First-principles data

formula & space group & case & method & remark & result & observed \\
\hline
Mg3CdSn2O6 & Pm & neutral Mg-site vacancy (V(Mg)) (site 1 of 3), 24-atom cell, from the pure elements & rVV10 & - & formation energy 4.05 eV & - \\
(111)-oriented Y6In2N surface & Fm-3m & 16.6 Å film & r2SCAN+D3(BJ)-ATM & - & calculated band gap 0.00 eV & - \\
(110)-oriented Ru2CoCuAl2 surface & P4/mmm & 8.2 Å film & HISS & - & work function 4.71 eV & - \\
(10-10)-oriented La2Ir surface & P-3m1 & 14.6 Å film & vdW-DF & - & surface energy 1.04 J/m² & - \\
Zr2Ti2CrN5 & R3m & neutral Zr-site vacancy (V(Zr)) (site 2 of 2), 40-atom cell, from the pure elements & PBEsol & - & formation energy 3.24 eV & - \\
Zr2Sn2S3Se5 & P3m1 & Te incorporated on the Se sublattice (Te(Se)) (site 2 of 5), 1 in 20 & rVV10 & - & substitution energy 0.79 eV & - \\
beta-MgMoO4 & C2/m & - & DSH & - & calculated widest gap near the Fermi level 7.338 eV; calculated gap between filled and empty levels 7.338 eV & band gap = 4.97 eV (single crystal, optical absorption edge) \\
LuHCl & - & O incorporated on the H sublattice (O(H)) in a sheet, 1 in 8 & r2SCAN & doubtful: the moment doesn't fit the electron count, so bands are partly filled on this k-mesh & calculated widest gap near the Fermi level 2.835 eV; calculated gap between filled and empty levels 0.000 eV & - \\